Compound; Space group; Functional; Remark; Energy of formation [eV/atom]; lab value
CdCsInTe3; C2/c; revPBE+D3; it relaxed far from the starting structure; -0.5; -
chalcopyrite AlCuTe2; -; optB86b-vdW; -; -0.3; -
C2NiY; Amm2; r2SCANh; -; -0.4; -
CuSe2Tl; I-42d; r2SCAN+rVV10, corrected for spin-orbit coupling; -; -0.3; formation enthalpy = -98 kJ/mol, or -0.254 eV per atom (at 298 K, by electromotive force measurements)
chalcopyrite MgP2Si; -; SCAN; -; -0.5; -
F4MgSr; P21; vdW-DF3-opt2; -; -3.9; -
Ga2S4Sr; Fddd; GGA-PBEsol; -; -1.2; -
ZrGeO4; I41/a; r²SCAN; -; -2.8; -